compound  space group  system  experiment  functional  calculated electronic band gap [eV]
CuHg2InS4  I-42m  -  -  HSE06  0.7
Mg2HgSe3  Cmc21  -  -  DD-RSH-CAM with spin-orbit coupling  2.9
ordered HgTe0.5Se0.25S0.25  No. 82  -  -  HSE06  0.0
chalcopyrite MgSiAs2  I-42d  -  band gap 1.83 eV  evGW0  2.2
Cd5Te4S  R3m  -  -  r²SCAN+rVV10  0.7
Ca2(CN2)F2  No. 164  -  -  HSE06  5.3
Cu2ZnGeTe2S2  No. 42  -  -  HSE06+D3  0.6
Sc5AsSe4  No. 71  -  -  GGA-PBEsol  0.0
CaAu3Sn2  C2/m  -  -  r²SCAN  0.0
double perovskite Sr2CaIrO6  -  -  -  r²SCAN  0.6
Pd3Al  No. 221  -  -  r²SCAN  0.0
CrMn2AlB4  No. 47  nonmagnetic calculation  -  r²SCAN  0.0
BaPb3O4  No. 190  -  -  DD-r²SCANH with spin-orbit coupling  3.4
MgSn(BO3)2  R-3  -  -  HSE06  5.9
CaPb15Te16  No. 229  -  -  HSEsol  1.1
BaZn2O3  No. 71  -  -  an optimally tuned hybrid with spin-orbit coupling  3.8
Zn2BeO3  Cmc21  -  -  G0W0 with spin-orbit coupling  4.7
BeSiAsP  No. 9  -  -  r²SCANh  1.8
NiGa15Bi8P8  No. 5  -  -  HSE06  0.0
eitelite Na2Mg(CO3)2  -  -  -  GW (G0W0 from r²SCAN)  8.8
La17Sn6VO36  No. 1  -  -  HSE06  3.0
Mg8ScIr7F48  No. 148  -  -  HSE06  0.0
Ba2La4CuPtO10  Cmmm  -  -  HSE06  3.3
Ga17As7O42  No. 1  nonmagnetic calculation  -  r²SCANh  2.9